DFT results

| crystal | space group | case | expt. | theory | remark | result |
|---|---|---|---|---|---|---|
| Sn4Pb4SeSTe6 | P-1 | - | - | HSE12s | - | theoretical lowest direct bandgap 0.485 eV |
| VZnO3 | C2/c | AFM stacking of FM (001) layers | - | PBEsol | - | atomic volume 11 Å³/atom |
| C16H8N2 | P-1 | under 1 GPa | - | PET-OMat-S+D3(BJ) (machine-learned potential) | without LO-TO splitting | highest phonon wavenumber at q = 0 (without LO–TO splitting) 3166 cm-1 |
| cubic antiperovskite Sr3SiO | Pm-3m | - | - | TASK | - | directionally averaged hole effective mass (harmonic mean) 0.141 m₀ |
| PdCaPO6 | P312 | -2.4% isotropic strain within the (0001) plane | - | HISS | - | theoretical VBM–CBM gap 0.0 eV |
| C2HgN2O2 | Cmce | - | formation enthalpy 64.5 kcal/mol (fulminate, single crystal) | rev-vdW-DF2 | - | formation energy 0.3 eV/atom |
| NiCo3 | P-6m2 | - | - | WC | - | mL (most magnetic element) 0.082 μ_B |
| CdZn4Lu6Si | Cmmm | in the unit cell of Sc6Zn4CdSi | - | PBEsol | - | density of electronic states g(E) within roughly 0.4 eV on either side of the Fermi level 0.639 states/eV per atom; GH 49.08 GPa; Young's modulus (Voigt–Reuss–Hill average) 129.4 GPa; ν (Hill average) 0.319; polycrystalline longitudinal sound velocity 4.098 km/s; speed of sound (shear waves, polycrystal) 2.115 km/s |
| CaSrSe4 | P4/nbm | in the unit cell of SrCaTe4 | - | TASK | - | strong optical absorption onset E_onset at 10 μm⁻¹ 4.154 eV; reflectance R at λ = 589 nm 15.06 %; optical constant n at 589 nm 2.268; extinction coefficient at 589 nm 0.000; optical constant n at 193 nm 2.695; extinction coefficient at 193 nm 1.419 |
| Cd4Al2Sr3 | C2/m | in the unit cell of Sr3Al2Sn4 | - | HSE06 | - | theoretical VBM–CBM gap 0.0 eV |
| antiperovskite SnBa3O | - | +1.2% isotropic strain within the (110) plane | unstrained SnBa3O (Pm-3m): volume 32.34 Å³/atom (diffraction) | MACE-MPA-0 (machine-learned potential) | - | atomic volume 34 Å³/atom |
| SnMg2Se4 | Cmc2_1 | - | - | r2SCAN | doubtful | directionally averaged hole effective mass (harmonic mean) 0.675 m₀ |
| Al3Ga2PAs4 | Imm2 | - | - | WC | - | conduction-band effective mass 0.11 m₀ |
| aluminum antimonide | Cmcm | - | AlSb (F-43m): volume 28.86 Å³/atom (diffraction) | r²SCAN-L | doubtful: it relaxed to a cell whose proportions differ from the given one's by over 8% | atomic volume 25 Å³/atom |
| Ni5In | P-62m | - | - | MS-PBEl | - | density of electronic states g(E) within roughly 0.2 eV on either side of the Fermi level 1.131 states/eV per atom; DOS spin polarization near EF -57.44 %; largest on-site spin moment 0.540 μ_B |
| TaLiS3 | Pnma | - | - | PBEsol | - | atomic volume 18 Å³/atom |
| Y3MnAl3Ga2 | P-62m | - | - | r2SCAN | - | mass density 4.965 g/cm³; average nearest-neighbor distance ⟨dNN⟩ 2.792 angstrom; a-axis length 6.979 angstrom; cell length c 4.298 angstrom; average distance from the Ga site to its 9 nearest neighbors 2.905 angstrom |
| CoPt2TiGe2 | P-6m2 | under 3 GPa | - | PBEsol | - | density of electronic states g(E) within roughly 0.2 eV on either side of the Fermi level 0.934 states/eV per atom; DOS spin polarization near EF -7.07 %; largest on-site spin moment 0.440 μ_B |
| T-phase bismuth ferrite | - | - | - | HSE06+BSE | - | binding energy Eb of the lowest-energy direct exciton 0.382 eV |
| AlFeSrSe4 | P4/nbm | under 2 GPa | - | PBEsol | - | net spin moment 0.7 Bohr magnetons per atom |
| NiBa4AsO8 | Cmmm | in the unit cell of Ba4NiSbO8 | - | PBEsol | - | largest on-site spin moment 0.791 μ_B |
| manganese(III) oxide | R-3 | -3% biaxial strain in (0001), no Poisson relaxation | - | r2SCAN | without LO-TO splitting | highest phonon wavenumber at q = 0 (without LO–TO splitting) 663 cm-1 |
| Zr2SC MAX phase | P6_3/mmc | - | - | PBEsol | - | formation energy -1.5 eV/atom |
| Fe2Te | C2/m | - | - | PBEsol | - | net spin moment 1.5 Bohr magnetons per atom |